DFT results

Q: What does r2SCAN meta-GGA give for the Y-Pd-Au compound Y2Pd3Au4 [C2/m]?
A: The plasma energy ħω_p is 4.35 eV, the root-mean-square Fermi velocity is 5.94 ×10⁵ m/s, the interconnect figure of merit ρλ is 16.2 ×10⁻¹⁶ Ω m², the minimum plasma energy ħω_p is 3.85 eV, the max. plasma freq. is 4.65 eV and the resistivity scaling figure of merit ρλ for the best axis is 14.3 ×10⁻¹⁶ Ω m².

Q: What does r²SCAN+U shifted to the HSE06 gap give for ZnAlCrO4 (zinc aluminum chromium oxide) [Imma]?
A: The refractive index n (λ → ∞) is 1.91, the ε∞ is 3.63, the real part of the complex refractive index at 589 nm is 1.94, the long-wavelength Δn is 0.049, the 589 nm birefringence is 0.053 and the νd is 44.

Q: What does r2SCAN meta-GGA give for Cd3(BO3)(PO4) [Pna21]?
A: The number of 2p electrons per oxygen atom in filled states is 5.1 and the O 2p-band center vs. VBM (occupied states) is -2.86 eV.

Q: What does r2SCAN meta-GGA give for CePt2Si2 [P4/nmm]?
A: The Fermi-level density of states is 0.59 per eV per atom.

Task: estimate the HSE06 hybrid DFT result for Na5Mo2F13 (sodium molybdenum fluoride) [C2/m].
Answer: max. abs. magnetic moment per Mo atom (within atomic spheres) 1.16 Bohr magnetons

Q: What does r2SCAN meta-GGA give for Bi3AsO7 [C2221]?
A: The hole effective mass along [100] is 1.1 m_e, the hole effective mass along the b axis is 1.2 m_e and the mh* (∥ c) is 5.0 m_e.

Q: What does r2SCAN meta-GGA give for the Hf-Co-In compound Hf2CoIn [C2/m]?
A: The single-crystal elastic constant C46 is -15.2 GPa.

Q: What does r²SCAN+U give for K2RhPu3O12 (potassium rhodium plutonium oxide) [P1]?
A: The number of 5f electrons per plutonium atom in filled states is 4.8, the Pu 5f-band center vs. VBM (occupied states) is -2.53 eV, the number of 2p electrons per oxygen atom in filled states is 4.5 and the O 2p-band center vs. VBM (occupied states) is -3.33 eV.

Q: What does r2SCAN meta-GGA give for Hf6IrTe2 (hafnium iridium telluride) [P-62m]?
A: The bulk modulus K is 136 GPa.

Q: What does HSE06 hybrid DFT give for Rb3TeF [Pm-3m]?
A: The calculated minimum direct band gap is 3.15 eV, the calculated SOC-corrected band gap is 2.91 eV and the calculated smallest direct gap including spin–orbit coupling (SOC) is 2.91 eV.

Task: estimate the r²SCAN+rVV10 result for C6H4BF3O2 [P-1].
Answer: principal component of the electric field gradient at the boron site 2.99 ×10²¹ V/m², asymmetry parameter η of the B EFG tensor 0.31, magnitude of CQ(B) 2.94 MHz and frequency of the uppermost B NQR line 1.49 MHz

Task: estimate the r2SCAN meta-GGA result for the 119Sn Mössbauer spectrum of PbSn(AsO4)2 [C2/m].
Answer: Sn isomer shift δ (vs. CaSnO3 or SnO2) -0.05 mm/s, quadrupole splitting ΔEQ of Sn 0.51 mm/s, principal component of the electric field gradient at the tin site -6.13 ×10²¹ V/m² and asymmetry parameter η of the Sn EFG tensor 0.09

Task: estimate the HSE06 hybrid DFT result for TiSn2O4 (titanium tin oxide) [P42/mbc].
Answer: calculated band-gap energy 1.95 eV
Measurements on it find a band gap of 1.5 eV (powder, surface photovoltage spectroscopy).

Q: What does r2SCAN meta-GGA give for the Mg-Hf-Ni compound MgHfNi2 [P4/mmm]?
A: The ⟨q_Bader⟩(Mg) is 1.55 e, the ⟨q_Bader⟩(Hf) is 1.44 e and the ⟨q_Bader⟩(Ni) is -1.49 e.

Q: What does r²SCAN+U give for SrFeNpO5 [C2/c]?
A: The opposite-spin valence band edge below the VBM is 0.95 eV and the onset of opposite-spin states above the bottom of the conduction band is 0.44 eV.

Q: What does r2SCAN meta-GGA give for Pd2TiGe (palladium titanium germanide) [I4/mmm]?
A: The PDOS(EF) of palladium 4d orbitals per eV per atom of Pd is 0.20, the PDOS(EF) of titanium 3d orbitals per eV per atom of Ti is 0.44, the PDOS(EF) of germanium 4s orbitals per eV per atom of Ge is 0.026 and the PDOS(EF) of germanium 4p orbitals per eV per atom of Ge is 0.16.